First-principles data

- Ca₂SSe (space group #123), -0.75% biaxial strain in the (001) plane: r2SCAN0 computed energy band gap 4.15 eV
- Al₃BSb₄ (space group #160): r2SCAN computed energy band gap 0.00 eV
- WMoS4 (space group Amm2): r2SCAN+D3(BJ) computed energy band gap 1.09 eV [experiment: WMoS4 (alloy, P63/mmc): band gap = 1.4 eV (photoluminescence at ambient conditions)]
- BeCaBaSb₂ (space group #36): HSE06 computed energy band gap 0.63 eV
- ZnCuAg₂ (space group #99), on the lattice of Ir2CuZn: HSE06 computed energy band gap 0.00 eV
- VRbSe₂ (space group #119): HSE06 (remark: doubtful) computed energy band gap 0.50 eV
- Zn₂Mg₂CdS₂Te₃ (space group #8): DD-PBE0 computed energy band gap 2.23 eV
- GaMnTi (space group #107): PBEsol computed energy band gap 0.15 eV
- Si3C (space group P-4m2), -0.8% biaxial strain in the (001) plane: PBEsol computed energy band gap 0.00 eV
- Sr₃CaS₄ (space group #123): DD-r2SCANH computed energy band gap 4.27 eV
- In2Al2PAs3 (space group P-4m2): vdW-DF3-opt2 computed energy band gap 0.78 eV
- TlInZnSiTe4 (space group I222), +1.5% uniaxial strain along [100], other dimensions held: HSE06 computed energy band gap 0.65 eV